Simulation summary

AM05 predicts that ordered Zr0.2Ti0.8N (I4/m) has a V/N of 9.8 A^3/atom.
SevenNet-0 (machine-learned potential) predicts that SnGe3SSe3 (R3m) (remark: doubtful: it relaxed to a cell whose proportions differ from the given one's by over 8%) has a V/N of 25.9 A^3/atom.
DFT-PBEsol predicts that PdNi3Ge4 (Pm) (-1.5% uniaxial strain along [001]) has a V/N of 13.8 A^3/atom.
DFT-PBE predicts that Ir3Fe (Pm-3m) (remark: not the ground state) has a V/N of 14.0 A^3/atom.
DFT-PBEsol predicts that CdNiGe8 (C222) has a V/N of 18.0 A^3/atom.
DFT (LDA) predicts that hexagonal CsMgCl3 (P63/mmc) (-1.5% biaxial strain in the (0001) plane) has a V/N of 24.3 A^3/atom.
PET-OMAD-S (machine-learned potential) gives ordered Si0.5Ge0.25Sn0.25 (P-4m2) (uniaxially strained by +1.6% along [110]) a V/N of 24.1 A^3/atom.
Experimentally, MoP (P-6m2) has a volume of 14.35 Å³/atom (diffraction). DFT-PBEsol predicts that molybdenum monophosphide (P6_3/mmc) has a V/N of 14.2 A^3/atom.
PET-OMAD-S (machine-learned potential) predicts that ordered Sn0.25Si0.25Ge0.5 (Cm) (-1% equibiaxial strain in (100)) has a V/N of 24.3 A^3/atom.
PET-MAD-S 1.6 (machine-learned potential) predicts that Al4Sr (I4/mmm) (-0.8% equibiaxial strain in (100)) has a V/N of 22.0 A^3/atom.
DFT-r2SCAN gives Cd3STe2 (I4/mmm) a V/N of 26.0 A^3/atom.
Measurements on FeS (P-62c) find a volume of 15.10 Å³/atom (diffraction). MACE-MPA-0 (machine-learned potential) predicts that FeS (P63/mmc) has a V/N of 12.4 A^3/atom.